First-principles data

| crystal | symmetry | case | theory | remark | result | measured |
|---|---|---|---|---|---|---|
| TiSi | Cmmm | (001) in-plane biaxial strain of +4.5%, no out-of-plane cell relaxation | r2SCAN meta-GGA | - | density of states within about 0.2 eV of the Fermi level 0.583 states/eV per atom; energy relative to the unstrained cell 47.20 meV/atom; mean in-plane stress, positive in tension 10.72 GPa | - |
| SnCu₂Au | Amm2 | - | GGA-PBE | - | energy of formation 0.00 eV/atom | - |
| Cd₂SeTe | P3m1 | (0001) plane strained biaxially by +1.5% | PBE+D3 | without LO-TO splitting | top optical phonon 172 cm-1 | - |
| ThZn4C4 | I4/m | on the lattice of ThAl4C4 | r2SCAN+SOC | - | density of states within about 0.2 eV of the Fermi level 0.710 states/eV per atom | - |
| ZnCdTe₂ | P4̄m2 | - | GGA-PBEsol | - | volume 31.0 Å³/atom | - |
| Al₂In₄P₅Sb | Pm | -3% axial strain in the [001] direction | PBE+D3(BJ) | - | mean electron mass 0.10 m_e | - |
| Al₃InCd₂O₈ | Cm | (001) in-plane biaxial strain of +4.5%, no out-of-plane cell relaxation | GGA-PBE | - | theoretical band gap 0.93 eV | - |
| TiSi2O6 | C222 | +1.5% shear strain between [001] and [100] | PET-OMat-S (machine-learned potential) | - | energy relative to the unstrained cell 0.229 meV/atom; shear stress 0.290 GPa | - |
| AlGaN2 | P4/mmm | - | PET-OMat-S (machine-learned potential) | - | bulk modulus 212 GPa | - |
| In₂Pt₁₀CS | Pmmm | pressure: 6 GPa | PET-MAD-S 1.6 (machine-learned potential) | - | volume 14.9 Å³/atom | - |
| NbHf₃O₈ | P4̄m2 | (001) in-plane biaxial strain of +2%, no out-of-plane cell relaxation | GGA-PBE | - | mean distance to the nearest neighbour 2.080 Å; shortest distance from Hf to its first shell of neighbours 2.085 Å; longest distance from Hf to its first shell of neighbours 2.086 Å | - |
| In₂SrSi₂ | I4/mmm | fixed SrAg₂Si₂ cell | PBE+D3(BJ) | - | theoretical band gap 0.00 eV | - |
| AlBNSb | P6̄m2 | - | PET-MAD-S 1.6+D3(BJ) (machine-learned potential) | - | lowest optical phonon at the zone centre (negative if imaginary) -200.2 cm⁻¹ | - |
| SnZnLa₂O₆ | P4/mmm | - | GGA-PBE | - | theoretical band gap 1.11 eV | - |
| CuAl | P6̄m2 | (0001) plane strained biaxially by +0.8% | SevenNet-l3i5 (machine-learned potential) | without LO-TO splitting | top optical phonon 299 cm-1 | - |
| CdCu₂O₄ | I4₁/a | - | DFT-LDA | doubtful: the gap is so narrow that the bands may be inverted | mean electron mass 1.33 m_e | - |
| Al₂YLaO₆ | R32 | (0001) plane strained biaxially by -0.5% | revPBE | - | energy relative to the unstrained cell 0.696 meV/atom; mean in-plane stress, positive in tension -2.077 GPa | - |
| MoSi3C4 | P3m1 | - | PET-OMat-S (machine-learned potential) | - | bulk modulus 208 GPa | - |
| CuAu₂ | P3̄m1 | (0001) plane strained biaxially by +1.5% | r2SCAN+D4 | - | density of states within about 0.2 eV of the Fermi level 0.273 states/eV per atom; mean Fermi velocity 11.98 10⁵ m/s | - |
| ZnCd₂Te₃ | I4̄m2 | - | GGA-PBE | - | theoretical band gap 0.70 eV | - |
| AlGa₂ScO₆ | R3 | - | MS2 | - | theoretical smallest direct gap 4.390 eV | - |
| TaZrHf₂O₈ | Pmm2 | - | MACE-MPA-0 (machine-learned potential) | without LO-TO splitting | top optical phonon 680 cm-1 | - |
| Ca3Ag3As2P | P-6 | - | AM05 | doubtful: it includes the strain energy of another functional's geometry | energy relative to the P-62m order -3.099 meV/atom | - |
| HfS₂ | P6₃mc | - | optB88-vdW | - | theoretical smallest direct gap 1.945 eV | - |
| Sn2Si4CGe5 | P3m1 | - | GGA-PBEsol | - | energy of formation 0.33 eV/atom | - |
| tetragonal BaO₂ | - | (110) plane strained biaxially by -2% | GGA-PBE | - | theoretical smallest direct gap 2.286 eV | - |
| WGe₃O₈ | C2 | - | GGA-PBE | - | energy of formation -1.54 eV/atom | - |
| layered CrLiO₂ | R3̄m | - | SCAN | not the ground state | largest spin moment on one atom 2.835 μB | ordered moment 2.68 μB (for Cr, neutron diffraction) |
| CoCu | R-3m | -1.5% uniaxial strain along [11-20] | MEAM (force field) | - | energy relative to the unstrained cell 1.737 meV/atom; uniaxial stress, positive in tension -3.264 GPa | - |
| TaHfC₂ | P4̄m2 | - | GGA-PBEsol | - | density of states within about 0.2 eV of the Fermi level 0.328 states/eV per atom; mean Fermi velocity 6.018 10⁵ m/s; shear modulus (Hill average) 70.06 GPa; Young's modulus (Hill average) 188.5 GPa; elastic constant C11 307.1 GPa; elastic constant C12 137.4 GPa | TaHfC2 (alloy, Fm-3m): Young's modulus 523.8 GPa |
| SrCaZrMnO6 | Pmmm | - | GGA-PBEsol | - | energy of formation -2.82 eV/atom | - |
| PtTiS₄ | P2/m | pressure: 3 GPa | PBE+D3(BJ) | - | longest distance from Ti to its first shell of neighbours 2.424 Å; change in volume -5.894 % | - |